Simulation summary

According to DFT (PBEsol), MnMg$_{3}$O$_{4}$ (space group Pmmm, no. 47) (+0.8% (010) biaxial strain) has a volume per atom of 9.8 Å^3/atom.
According to DFT (r2SCAN), Rb$_{2}$AsSiH (space group P2$_{1}$/m, no. 11) has a formation energy from the elements of -0.35 eV atom⁻¹.
At the hybrid DFT (HSE06) level, VNi (space group Amm2) (remark: doubtful: it includes the strain energy of another functional's geometry) shows a relative energy E$_{rel}$ vs. the CsCl-type polymorph of 207.6 meV atom⁻¹.
According to DFT (LDA), Al$_{4}$ScYN$_{6}$ (space group Pm, no. 6) (uniaxial strain ∥ [001]: +1.2%) has a calculated minimum direct energy gap of 1.180 eV.
According to rigid-ion Morse (force field), Al$_{4}$BaO$_{7}$ (space group C2/c, no. 15) has a volume per atom of 13.2 Å^3/atom.
At the HISS level, Pt$_{6}$Rh$_{2}$Mn (space group C2/m, no. 12) (using the MnRh$_{2}$Ni$_{6}$ cell parameters) shows a DOS within ~0.2 eV of E$_{F}$ of 0.478 states/eV per atom, a DOS spin polarization near E$_{F}$ of 16.43 % and a maximum local spin moment of 3.940 Bohr magnetons.
At the SCAN level, Ti$_{2}$LaNaO$_{6}$ (space group P4/mmm, no. 123) (remark: doubtful: it includes the strain energy of another functional's geometry) shows a formation energy from the elements of -3.41 eV atom⁻¹.
According to r2SCAN+rVV10, Ba2CoO2Cl2 (space group I4/mmm) has a formation energy from the elements of -2.51 eV atom⁻¹.
At the DFT (PBEsol) level, t-VLaO$_{4}$ (uniaxial strain ∥ [100]: +2%) shows a volume per atom of 15.2 Å^3/atom. Experiment gives unstrained VLaO4 (P21/c) a volume of 13.91 Å³/atom (diffraction).
At the rev-vdW-DF2 level, Mo$_{3}$TaSe$_{6}$Te$_{2}$ (space group P3m1, no. 156) shows a formation energy from the elements of -0.56 eV atom⁻¹.
At the DFT (r2SCAN) level, Al$_{3}$Co$_{6}$MoTi$_{2}$ (space group P4/mmm, no. 123) shows a DOS within ~0.4 eV of E$_{F}$ of 0.461 states/eV per atom, a DOS spin polarization near E$_{F}$ of 32.52 % and a maximum local spin moment of 1.243 Bohr magnetons.
According to MACE-MPA-0 (machine-learned potential), Ga$_{3}$Nb$_{2}$Ti (space group Cmmm, no. 65) (remark: without LO-TO splitting) has an ω$_{max}$(Γ) of 235 cm⁻¹.
According to DFT (r2SCAN), FrCrSe2 (space group R-3m) has a C$_{33}$ of 92.98 GPa, a C$_{44}$ of 27.20 GPa, a maximum local spin moment of 3.181 Bohr magnetons, a Poisson's ratio (Voigt–Reuss–Hill average) of 0.241, a v$_{L}$ (polycrystal) of 3.587 km/s and a polycrystalline transverse sound velocity of 2.095 km/s.
According to MGGAC, InTeCl (space group C2/m, no. 12) (remark: doubtful: the cells may differ in a second way, such as a distortion that only some of them made, so their differences needn't come from the stated change) has a m$_{e}$* of 0.53 m0.
At the DFT (r2SCAN) level, Pb4SSeTe2 (space group C2) (remark: doubtful: the cells may differ in a second way, such as a distortion that only some of them made, so their differences needn't come from the stated change) shows an energy relative to the ordered Pmmm structure of -26.83 meV atom⁻¹.
At the SOGGA level, Al$_{4}$V$_{2}$Y (space group I4/mmm, no. 139) (using the YTi$_{2}$Al$_{4}$ cell parameters) shows a DOS within ~0.2 eV of E$_{F}$ of 0.634 states/eV per atom.
According to DFT (LDA), SO$_{2}$ (space group Aea2, no. 41) (pressure: 2 GPa) has a m$_{h}$* (harmonic average over directions) of 1.335 m0.
At the DFT (PBEsol) level, Y<sub>2</sub>MnRu<sub>2</sub> (space group Immm, no. 71) shows a formation energy from the elements of -0.15 eV atom⁻¹.
According to DFT (LDA), GaAlAu$_{2}$O$_{4}$ (space group R-3m, no. 166) has a C$_{33}$ of 529.4 GPa, a C$_{44}$ of 33.02 GPa, a Poisson's ratio (Voigt–Reuss–Hill average) of 0.342, a v$_{L}$ (polycrystal) of 5.370 km/s, a polycrystalline transverse sound velocity of 2.633 km/s and a Debye characteristic temperature from elastic data of 393.1 K.
According to DFT (PBEsol), ScInSe2 (space group R-3m) has a shear modulus (VRH average) of 28.07 GPa, an aggregate Young's modulus Y (VRH) of 70.13 GPa, a C$_{11}$ of 84.20 GPa, a C$_{12}$ of 22.90 GPa, a C$_{13}$ of 29.49 GPa and a C$_{33}$ of 88.17 GPa.
According to hybrid DFT (HSE06), NaCl3 (space group R-3m) (+1% uniaxial strain along [1-100]) (remark: doubtful) has a m$_{h}$* (harmonic average over directions) of 2.248 m0.
At the DFT (LDA) level, AlNF (space group C2/m, no. 12) (using the InNF cell parameters) shows a m$_{h}$* (harmonic average over directions) of 0.512 m0.
At the PET-OMAD-S (machine-learned potential) level, Zr2V2C3 (space group C2/m) shows a K$_{0}$ of 190 GPa.
At the SCAN+rVV10 level, GeSe2 (space group Fdd2) (+1.8% shear strain between [100] and [010]) shows a calculated energy band gap of 1.80 eV. When unstrained GeSe2 (amorphous) is measured, the optical gap is 2.2 eV (optical absorption).